Calculated properties

When Si7Sn (I-42m) (constrained to the GeSi7 lattice) is calculated with M11, the theoretical band gap is 4.73 eV.
We ran PBEsol on Cd2MgO5Zn2 (R3m) ((10-10) in-plane biaxial strain of -1%) and found that its theoretical minimum direct band gap is 0.226 eV.
When α-SSn (ε = -2.25% along [010], all other strain components zero) is calculated with LDA (remark: doubtful: it relaxed to a cell whose proportions differ from the given one's by over 8%), the lowest zone-centre optic mode frequency (negative when imaginary) is 39.51 cm⁻¹.
When PbGe2Br6 (C2/m) is calculated with r2SCAN (remark: doubtful: two programs disagree under PBEsol), the b lattice parameter is 8.742 Å and the lattice constant c is 6.850 Å.
When CdZnSnSe4 (I-4) (-1% biaxial strain in the (001) plane) is calculated with PBEsol, the E(ε) − E(0) is 0.763 meV per atom and the mean biaxial stress (tension positive) is -0.473 GPa.
We ran LDA on LiPtZn (I4mm) (constrained to the PtAuZn lattice) and found that its density of states within about 0.2 eV of the Fermi energy is 0.257 states/eV per atom and its avg. Fermi velocity vF is 8.526 10⁵ m/s.
When Al2AsIn2N3 (Cmm2) is calculated with LDA (remark: doubtful: it includes the strain energy of another functional's geometry), the ΔEf is -0.50 eV/atom.
When Al5Co4Pt (P4/mmm) (under +3.38% shear between [110] and [001]) is calculated with HSE06, the theoretical band gap is 0.00 eV.
We ran PBEsol on Cu2GeHgSe2Te2 (Fmm2) ((010) in-plane biaxial strain of -0.8%) and found that its volume is 25.1 A^3/atom.
We ran r2SCAN+SOC on TaMoGe2Si2 (Amm2) and found that its density of states within about 0.2 eV of the Fermi energy is 0.264 states/eV per atom.
When As2In4PSb (I-42m) is calculated with r2SCAN, the lowest zone-centre optic mode frequency (negative when imaginary) is 51.70 cm⁻¹, the direction-averaged lattice contribution to the thermal conductivity at room temperature is 15.64 W m⁻¹ K⁻¹, the lattice thermal conductivity κ⊥ (normal to c) at room temperature is 15.77 W m⁻¹ K⁻¹, the c-axis lattice thermal conductivity at room temperature is 15.39 W m⁻¹ K⁻¹ and the mean phonon thermal conductivity κph at room temperature, excluding phonon-isotope scattering is 15.69 W m⁻¹ K⁻¹.
We ran r2SCAN on SrAl2O4 (Fd-3m) and found that its volume is 11.6 A^3/atom. In the lab, SrAl2O4 (P21) shows a volume of 13.71 Å³/atom (diffraction).
When CaLa2Zn (P4/mmm) is calculated with HSE06 (remark: doubtful: it includes the strain energy of another functional's geometry), the ΔEf is -0.14 eV/atom.
When CoMg3Mn6O16 (P3m1) is calculated with PBEsol (remark: not the ground state), the ΔEf is -1.92 eV/atom.
When Cu6InMg2Sc3 (Immm) is calculated with HSE12s, the density of states within about 0.4 eV of the Fermi energy is 0.479 states/eV per atom and the energy of mixing ΔE_mix (reference states: MgScCu2 and InScCu2, both in space group Fm-3m) is 4.273 meV per atom.
We ran HISS on Mg5Se2Te3 (I-4m2) and found that its stiffness matrix element C33 is 51.74 GPa, its stiffness matrix element C44 is 21.27 GPa, its Poisson's ratio from the Hill-averaged bulk and shear moduli is 0.342, its polycrystalline longitudinal elastic wave velocity vl is 4.181 km/s, its vt (polycrystal) is 2.050 km/s and its elastic Debye temperature θD is 219.7 K.
When WZ AlAs is calculated with LDA, the theoretical minimum direct band gap is 1.732 eV. In the lab, AlAs (cubic, F-43m) shows a smallest direct gap of 2.95 eV.
When Y2Mn2Ga (Cmmm) is calculated with HSE06, the theoretical band gap is 0.00 eV.
We ran HSE12 on BiLi2Rb4Sb (Amm2) and found that its theoretical minimum direct band gap is 1.408 eV.
When ferroelectric LiTaO3 (R3c) (+1.6% biaxial strain in the (10-10) plane) is calculated with SCAN0, the theoretical minimum direct band gap is 6.299 eV. In experiments on unstrained LiTaO3 (R3c), the smallest direct gap is 4.9 eV (298 K).
We ran r2SCAN on AlB4N5 (I-4) and found that its average electron effective mass is 0.40 m₀.
We ran PET-OMAD-S (machine-learned potential) on C3Si2Zr (I-4m2) (remark: doubtful: the cell is unstable against strain in DFT) and found that its bulk modulus is 181 GPa.
We ran PBEsol on BrCdClO2Sr2 (I4mm) and found that its ΔEf is -2.13 eV/atom.
When CN3Nb2W2 (Pmm2) is calculated with HSE06, the theoretical band gap is 0.00 eV.
We ran r2SCAN on AuBr3ClK2 (Amm2) and found that its D_calc is 3.958 g cm⁻³, its ⟨dNN⟩ is 2.730 Å, its length of lattice vector a is 4.215 Å, its b lattice parameter is 10.24 Å, its lattice constant c is 10.70 Å and its avg. distance from K to its 8 NNs is 3.365 Å.
We ran PBEsol+DMFT on CaIrNiSi2 (I-4m2) and found that its max. long-lived d moment (PM state) is 0.100 μ_B, its max. d-shell μ_inst is 0.979 μ_B and its quasi-particle mass in units of the bare band mass is 1.118.
When Ge2S3SeSn2 (R3m) is calculated with PBEsol, the bulk modulus is 49 GPa.
We ran PET-OMAD-S (machine-learned potential) on Al3NPSb (P3m1) and found that its volume is 19.0 A^3/atom.
When β-AgMgSb (P4/nmm) ((100) in-plane biaxial strain of +2.25%) is calculated with CHGNet 0.3.0 (machine-learned potential), the E(ε) − E(0) is 2.851 meV per atom and the mean biaxial stress (tension positive) is 0.863 GPa.
When Cd2O3Zn (Cc) (at 5 gigapascals) is calculated with r2SCAN+D4, the volume is 13.9 A^3/atom.
We ran mBEEF on MgSn2S2Se (Immm) and found that its average electron effective mass is 0.27 m₀.
We ran PBEsol on SrCaY2Au4Zn4 (C2/m) and found that its volume is 21.6 A^3/atom.